First-principles data

crystal	symmetry	case	functional	result	experimental value
Cd2P6O17	P21/c, #14	-	r2SCAN+rVV10	computed minimum vertical gap between the valence and conduction bands 5.42 eV	-
AgScSe2	P212121	-	r2SCAN+rVV10	net spin moment 0.00 μ_B/atom	-
O1-NiO2	P-3m1	-	r2SCAN	density ρ 4.90 g/cc; formation energy ΔEcp relative to the most competing phases 12 meV per atom; E_coh per atom 4.33 eV/atom	-
InAlSnCl6	P1, #1	-	r2SCAN	V/N 33.4 Å³/atom	-
NaRh2B2	P6222	-	r2SCAN	formation energy -0.33 eV/atom	-
LiAsTe2	I41/amd	-	HSE06	computed band gap 0.00 eV	-
KTaSe2	P63/mmc	-	r2SCAN	formation energy -1.08 eV/atom	-
Th3MnBi4N2	P4/nmm	-	r2SCAN	formation energy -1.04 eV/atom	-
HfPdGa	P-62c	-	PBE	density ρ 11.27 g/cc; formation energy ΔEcp relative to the most competing phases -51 meV per atom; E_coh per atom 4.96 eV/atom; DOS at the Fermi level 0.38 per eV per atom	-
CsTl3Cl4	P4/mmm, #123	-	HSE06	computed band gap 3.32 eV	-
alpha-Zr(HPO3)2	P-3, #147	-	r2SCAN	V/N 13.1 Å³/atom	Zr(HPO3)2 (P-3m1): volume = 12.89 Å³/atom (diffraction)
SmSI-type HfNCl	-	-	r2SCAN+rVV10	density ρ 7.46 g/cc; formation energy ΔEcp relative to the most competing phases -159 meV per atom; E_coh per atom 6.46 eV/atom	-
Bi2ScTe3Cl3	R-3, #148	-	r2SCAN+rVV10	V/N 32.0 Å³/atom	-
SrReO2F2	Pc, #7	-	r2SCAN	max. atomic moment 1.12 μB; magnetization 0.00 T; energy by which FM order is favored over the best competing order -281 meV per magnetic atom	-
cubic KCuF3	-	-	r2SCAN	density ρ 4.12 g/cc; formation energy ΔEcp relative to the most competing phases 21 meV per atom; E_coh per atom 3.85 eV/atom; DOS at the Fermi level 0.19 per eV per atom	-
SrMgMn2O4	I-42m	-	r2SCAN	density ρ 4.54 g/cc; formation energy ΔEcp relative to the most competing phases 107 meV per atom; E_coh per atom 5.02 eV/atom	-
KNa2Be3Sb3	P-62m, #189	-	HSEsol	computed band gap 0.93 eV	-
RbLiS	P4/nmm, #129	-	HSE06	computed band gap 3.84 eV	-
Hf2N2Te	I4/mmm	-	HSE06	computed band gap 0.17 eV	-
KCuSe	P63/mmc, #194	-	r2SCAN+rVV10	density ρ 4.27 g/cc; E_coh per atom 3.39 eV/atom	-
FePO3F	Cmc21	-	r2SCAN+U	net spin moment 0.00 μ_B/atom	-
Cu3MnFeS4	I-42m, #121	-	r2SCAN	max. atomic moment 3.98 μB; magnetization 0.31 T; Fermi-level spin polarization magnitude 2 %; energy by which FM order is favored over the best competing order -174 meV per magnetic atom	-
AgCoF3 perovskite	-	start: HSE06	G0W0 from HSE06	G0W0 quasiparticle band gap with an HSE06 starting point 3.61 eV; G0W0/HSE06 lowest spin-allowed direct bandgap 3.65 eV; splitting between majority- and minority-spin conduction band edges in HSE06-based G0W0 0.00 eV; valence band edge spin splitting (HSE06+G0W0) 0.00 eV	-
CaOs2B2	I4/mmm	-	PBE	net spin moment 0.00 μ_B/atom	-
Pb2TiReO6	Imma, #74	-	r2SCAN+U	max. atomic moment 0.86 μB; magnetization 0.16 T; Fermi-level spin polarization magnitude 81 %; energy by which FM order is favored over the best competing order 22 meV per magnetic atom	-
Cs2SnF6	P-3m1, #164	-	r2SCAN+rVV10	net spin moment 0.00 μ_B/atom	-
Tl2AgBSe4	P-1, #2	-	r2SCAN+rVV10	V/N 25.4 Å³/atom	-
Al2TiSnO6	P-3, #147	-	HSE06	computed band gap 2.60 eV	-
NaBi2FeS5	P2/m, #10	-	r2SCAN	density ρ 4.90 g/cc; formation energy ΔEcp relative to the most competing phases 74 meV per atom; E_coh per atom 3.37 eV/atom; DOS at the Fermi level 0.09 per eV per atom	-
Cr2CClF	P3m1	-	r2SCAN+rVV10	formation energy -1.23 eV/atom	-
LiMn2F7	C2/c, #15	-	r2SCAN+U	computed band gap after complete Li removal 1.22 eV	-
PbBiO2F	P3m1, #156	-	rev-vdW-DF2	computed band gap 2.14 eV	-